Calculated properties

In5GaTe4Se2, sheet, +1% biaxial strain in its plane | GGA-PBEsol | mean distance to the nearest neighbour 2.684 Å | height between the outermost atoms 5.647 Å | shortest distance from Se to its first shell of neighbours 2.482 Å | longest distance from Se to its first shell of neighbours 2.681 Å
Ga2Ir [P4/mmm] | SevenNet-l3i5 (machine-learned potential) | volume 17.6 Å³ per atom [lab value: Ga2Ir (Cmcm): volume 15.32 Å³/atom (diffraction)]
Pb2MgH6 [I4/mmm] | PET-OMAD-S (machine-learned potential) | lowest optical phonon at the zone centre (negative if imaginary) -402.8 cm⁻¹
Ca2FeMoBi4 [P-4m2], under an applied pressure of 1.5 GPa | GGA-PBE | volume 25.8 Å³ per atom
Al2AsSb [P3m1], +2% biaxial strain in the (0001) plane | GGA-PBEsol | energy relative to the unstrained cell 8.197 meV/atom | mean in-plane stress, positive in tension 2.486 GPa
B13N2 [R-3m] | GGA-PBEsol | density of states within about 0.4 eV of the Fermi level 0.178 states/eV per atom
BaCd2Cr6O12 [P-6] | PBE+U | largest spin moment on one atom 2.980 μB
ordered In0.75Ga0.25P [P-43m] | GGA-PBE | shear modulus (Hill average) 34.45 GPa | Young's modulus (Hill average) 87.43 GPa | elastic constant C11 94.27 GPa | elastic constant C12 47.44 GPa | elastic constant C44 44.63 GPa
CoNi3Ge2Si2 [Pm], (001)-plane biaxial strain: +1.2% | SevenNet-0 (machine-learned potential) | energy relative to the unstrained cell 1.622 meV/atom | mean in-plane stress, positive in tension 1.667 GPa
ScAlO3 [P6_3/mmc] | GGA-PBEsol | volume 10.3 Å³ per atom [lab value: ScAlO3 (Pnma): volume 9.30 Å³/atom (293 K, diffraction)]
Ba2CaB2O6 [C2/m], -1% biaxial strain in the (001) plane | GGA-PBEsol | longest distance from O to its first shell of neighbours 1.391 Å | strain normal to the (001) plane 1.141 %
HgIn2Te4 [Ama2] | PET-OMat-S (machine-learned potential) | volume 37.6 Å³ per atom [lab value: HgIn2Te4 (I-4): volume 33.81 Å³/atom (diffraction)]
TiNbMo2 [Fm-3m] | MACE-MPA-0 (machine-learned potential) | shear modulus (Hill average) 36.36 GPa | Young's modulus (Hill average) 102.3 GPa | elastic constant C11 317.0 GPa | elastic constant C12 114.7 GPa | elastic constant C44 15.26 GPa | Poisson's ratio (Hill average) 0.406
SrIn2 [P6_3/mmc], uniaxial strain ε = +2% along [1-100] | GGA-PBE | volume 30.9 Å³ per atom
BaW6O18 [P6mm] | GGA-PBEsol | volume 14.5 Å³ per atom
BiSbTe3 [C2] | GGA-PBE (remark: doubtful) | hole mass (harmonic mean over directions) 0.463 m_e [lab value: BiSbTe3 (R-3m): hole mass 0.14 m_e (single crystal, cyclotron mass, field normal to sample surface, p-type metallic sample, Shubnikov-de Haas oscillations)]
wurtzite GaAs [P6_3mc], uniaxial strain ε = -0.75% along [0001] | PW91 | computed band gap 0.23 eV [lab value: unstrained GaAs (phase not stated): band gap 1.43 eV (E0 gap)]
C15 HfV2 | r²SCAN | volume 16.1 Å³ per atom [lab value: volume 16.80 Å³/atom (diffraction)]
YSc2In2N5 [Imm2] | GGA-PBE | volume 12.8 Å³ per atom
In5GaP6 [Pm] | PET-OMat-S (machine-learned potential) (remark: without LO-TO splitting) | highest zone-center phonon frequency 331 cm⁻¹
CSi3 [P3m1], +2.4% strain along [0001], no Poisson relaxation | GGA-PBEsol | density of states within about 0.2 eV of the Fermi level 0.262 states/eV per atom | mean Fermi velocity 6.085 10⁵ m/s | uniaxial stress, positive in tension 6.857 GPa
MoW3Se6Te2, sheet, +2% uniaxial strain in its plane, at right angles to a shortest lattice vector | GGA-PBEsol | lattice constant a 6.746 Å | lattice constant b 11.53 Å | mean distance to the nearest neighbour 2.552 Å | height between the outermost atoms 3.544 Å | shortest distance from W to its first shell of neighbours 2.519 Å | longest distance from W to its first shell of neighbours 2.724 Å
ordered Sn0.5Ge0.5 [Fm-3m] | PET-MAD-S 1.6 (machine-learned potential) | longitudinal speed of sound in a polycrystal 3.592 km/s | transverse speed of sound in a polycrystal 1.974 km/s | elastic Debye temperature 227.3 K
In3NPAs [Cm] | MACE-MPA-0 (machine-learned potential) | shear modulus (Hill average) 24.82 GPa | Young's modulus (Hill average) 66.59 GPa | Poisson's ratio (Hill average) 0.341 | Vickers hardness (empirical estimate) 3.749 GPa | longitudinal speed of sound in a polycrystal 4.321 km/s | transverse speed of sound in a polycrystal 2.122 km/s
ZnAlC [F-43m] | PBE+D3 | volume 12.2 Å³ per atom
ordered ZrSe0.75S0.75Te0.5, two-dimensional (2D) nanosheet | GGA-PBE (remark: doubtful) | work function 5.31 eV
ordered Mg0.25Zn0.75O [P3m1], uniaxial strain ε = -3% along [0001] | HSE06@PBE | computed band gap 2.95 eV [lab value: Mg0.25Zn0.75O (alloy, P63mc): band gap 3.83 eV (film, optical absorption)]
ZrS2, two-dimensional (2D) nanosheet | PET-MAD-S 1.6 (machine-learned potential) (remark: without LO-TO splitting) | highest zone-center phonon frequency 337 cm⁻¹
ordered Mg0.5Zn0.5Se [P3m1] | GGA-PBE | bulk modulus 50 GPa
GaP | PBE+D3(BJ) (remark: doubtful) | mean electron effective mass 0.31 electron masses [lab value: electron mass 0.254 m_e]
ordered Y2Hf0.5Zr0.5O5 [Amm2] | SevenNet-0 (machine-learned potential) | lowest optical phonon at the zone centre (negative if imaginary) 76.22 cm⁻¹
AgCuO [Cmme], uniaxial strain ε = +2% along [001] | GW (G0W0 from LDA) (remark: doubtful: the step to a band edge, which was taken from another method's bands, may not hold here) | computed smallest direct gap 0.955 eV